hybrid DFT (HSE06) predicts that Au1 In1 Pd2 (space group I4/mmm) has a calculated VBM–CBM gap of 0.00 eV.
PBEsol+SOC predicts that Au5 V1 (space group P2/m) (+1.5% biaxial strain in the (001) plane) has an average DOS within approximately ±0.4 eV of the Fermi level of 0.719 states/eV per atom, a largest atomic spin magnetic moment of 2.264 μ_B and a maximum absolute local orbital moment of 0.063 μ_B.
DFT (r2SCAN) predicts that Al1 Bi4 In4 Sb1 (space group P1) has a ΔEf of -0.10 eV/atom.
DFT (r2SCAN) gives zinc-blende GaSb (space group F-43m) (+4.5% shear strain between [110] and [001]) a mean distance to the closest neighbouring atom of 2.631 angstrom, a distance from gallium to the closest atom in its first coordination shell of 2.631 angstrom and a longest Ga–X distance (X = first-shell neighbor) of 2.682 angstrom.
rVV10 gives WSeTe (space group C2/m) (-2% biaxial strain in the (100) plane) a minimum optical phonon frequency ω_min at the Γ point (imaginary modes negative) of 95.06 cm^-1.
CAM-B3LYP gives Au2 Cd1 Se3 Si1 Te1 (space group Cm) a calculated VBM–CBM gap of 3.06 eV.
hybrid DFT (HSE06) gives Hf3 O1 Ta1 (space group Pm-3m) (+1.5% uniaxial strain along [110]) a volume per atom of 17.7 Å³/atom.
MACE-MPA-0 (machine-learned potential) gives Pt1 Te1 (space group R3m) (remark: without LO-TO splitting) a maximum zone-center phonon frequency (no LO-TO splitting) of 162 cm^-1. When Pt1 Te1 (R-3m) is measured, the highest zone-centre phonon is 185.1 cm⁻¹ (film, Raman).